Computed values

LaMn2SiN (Cmcm), under uniaxial strain of +1.5% in the [100] direction / DFT (PBEsol) / largest local magnetic moment (spin contribution): 1.859 Bohr magnetons
GaSb3S3Te3 (Pm), ε = -1.5% along [010], all other strain components zero / rev-vdW-DF2 / strain energy E_s: 1.771 meV/atom / uniaxial normal stress (compression negative): -1.209 GPa
AlI2Br (C2/m) / HSE06+BSE / binding energy of the lowest Q = 0 exciton: 1.339 eV / lowest bright exciton energy: 3.199 eV / RI at 589 nm (incl. excitons): 2.009
Ba3SiO (Pm-3m) / r2SCAN meta-GGA / crystallographic density D_x: 4.917 g/cc / nearest-neighbor distance averaged over all atoms: 2.902 Å / a-axis lattice constant: 5.360 Å / Si-site bond length averaged over the 12 nearest neighbours: 3.790 Å
SrAg6As2 (P4/mmm) / vdW-DF2 (remark: doubtful: it includes the strain energy of another functional's geometry) / ΔE_f: -0.16 eV per atom
AlSnTe3 (P-31m) / rev-vdW-DF2 / directionally averaged hole effective mass (harmonic mean): 0.475 m₀
nickel metaborate (C2/c), parallel spins / DFT (PBEsol) / mean atomic volume: 7.6 A^3/atom
RhCo6Pt (P-6m2) / DFT-LDA / magnetic moment per atom: 1.34 μ_B/atom
CmO2 (Fm-3m) / DFT (PBEsol) / Poisson's ratio from the Hill-averaged bulk and shear moduli: 0.347 / longitudinal acoustic velocity (polycrystalline average): 4.777 km s⁻¹ / transverse elastic wave velocity in the polycrystal: 2.311 km s⁻¹ / θ_D from the mean sound velocity: 330.8 K
MgNa2SiSe4 (I-42m) / r2SCAN meta-GGA / ΔE_f: -1.05 eV per atom
Ag6BiPO8 (R3) / DFT-LDA / near-Fermi-level density of states (DOS, window half-width ≈ 0.4 eV): 0.459 states/eV per atom
ordered NiCoSi0.75Ge0.25 (Pm), lattice fixed to that of Pt4Co4Si3Ge / DFT (PBEsol) / magnetic moment per atom: 0.19 μ_B/atom
chalcopyrite silver indium selenide (I-42d), +1% (110) biaxial strain / HSE06 hybrid DFT / mean atomic volume: 28.6 A^3/atom; vs measured: unstrained AgInSe2 (I-42d): volume 27.00 Å³/atom (diffraction)
Ta4Se3S5 (Cm), Cm order with 50% unlike pairs / rVV10 / near-Fermi-level density of states (DOS, window half-width ≈ 0.4 eV): 0.484 states/eV per atom / configurational energy relative to the ordered Cm structure containing 58% unlike pairs: 1.429 meV/atom
NaLaZr2O6 (P4/mmm), on the lattice of NaLaTi2O6 / r2SCAN meta-GGA / calculated energy band gap: 3.93 eV
Ag5Zn2 (I4/mmm) / MACE-MPA-0 (machine-learned potential) / compression modulus: 77 GPa
W3Mo4 (Fmm2), P = 4 GPa / MACE-MPA-0 (machine-learned potential) / mean atomic volume: 15.6 A^3/atom
Bi6S2Te7 (C2/m), -3% (100) biaxial strain / PET-MAD-S 1.6+D3(BJ) (machine-learned potential) / mean atomic volume: 33.1 A^3/atom
InAu2Sb (P4/mmm) / DFT (PBEsol) / compression modulus: 89 GPa
ordered InGaSn0.5Ge0.5Se3 (Amm2) / PET-OMat-S (machine-learned potential) / lowest ω_opt(Γ) (< 0 if imaginary): -78.20 cm⁻¹
Cd3Hg2ZnTe6 (Cm) / PET-MAD-S 1.6 (machine-learned potential) / ΔE_f: -0.46 eV per atom
Li2AgTaSeS3 (Cc) / DFT (PBEsol) / crystallographic density D_x: 3.797 g/cc / nearest-neighbor distance averaged over all atoms: 2.312 Å / a-axis lattice constant: 12.06 Å / cell length b: 11.20 Å / length of lattice vector c: 6.318 Å / conventional-cell β: 101.7 deg
fcc platinum, under uniaxial strain of -2.4% in the [001] direction / r2SCAN meta-GGA / mean atomic volume: 15.3 A^3/atom; vs measured: unstrained Pt (Fm-3m): volume 15.08 Å³/atom (diffraction)
epsilon-tellurium tetraiodide, +2.4% (001) biaxial strain / HSE06+D3 / strain energy E_s: 0.849 meV/atom / avg. in-plane stress (+ = tension): 0.147 GPa